## KLaO2 [R-3m]
WC results
calculated band-gap energy: 3.78 eV

## rock salt silver chloride [Fm-3m]
DFT-PBEsol results
calculated band-gap energy: 0.72 eV
measured: band gap = 3.25 eV

## C2NbSi [R3m]
DFT-PBEsol results
calculated band-gap energy: 0.00 eV

## wurtzite ZnS [P63mc], +2.4% uniaxial strain along [0001]
HSE06@PBE results
calculated band-gap energy: 3.31 eV
measured: unstrained ZnS (2H, P63mc): band gap = 3.91 eV (2 K, gap at Gamma)